Computed values

LDA gives RbLiMgS₂ (No. 119) a V/N of 21.6 A^3/atom. LDA predicts that AgCN (No. 160) (remark: doubtful: it relaxed to a cell whose proportions differ from the given one's by over 8%) has a V/N of 15.2 A^3/atom. r²SCAN gives RbC (Immm) a V/N of 30.4 A^3/atom. HSE06+D3(BJ) predicts that HfTaSeTe₃ (No. 1) has a V/N of 25.0 A^3/atom. r²SCAN gives Cd₃N₂ (No. 164) a V/N of 15.1 A^3/atom. LDA predicts that AuIn₃P₂Se₂ (No. 115) has a V/N of 25.5 A^3/atom. PET-OMat-S (machine-learned potential) predicts that AgCuIn₂Te₄ (No. 121) ((001) biaxial strain, ε = +1%) has a V/N of 33.3 A^3/atom. r²SCAN predicts that ordered InP₀.₇₅Sb₀.₂₅ (No. 25) has a V/N of 27.9 A^3/atom. MACE-MPA-0 (machine-learned potential) predicts that zinc blende LiI has a V/N of 33.5 A^3/atom. When LiI (Fm-3m) is measured, the volume is 27.00 Å³/atom (diffraction). HSE gives Nb2Pt3Zn (P4/mmm) a V/N of 15.4 A^3/atom. r²SCAN predicts that NaAlSe2 (R-3m) has a V/N of 20.9 A^3/atom. Experimentally, NaAlSe2 (C2/c) has a volume of 24.88 Å³/atom (diffraction). r²SCAN predicts that LaAgZnAl2 (I-4m2) has a V/N of 20.8 A^3/atom. r²SCAN predicts that Ti₄AlGe (No. 97) has a V/N of 16.5 A^3/atom. HSE predicts that MgThN₂ (No. 59) has a V/N of 15.7 A^3/atom. LDA predicts that Cs₂LiLuCl₆ (No. 225) has a V/N of 25.5 A^3/atom. LDA gives AgHg₂InS₄ (No. 121) ([001] axis strained uniaxially by +1%) a V/N of 24.2 A^3/atom.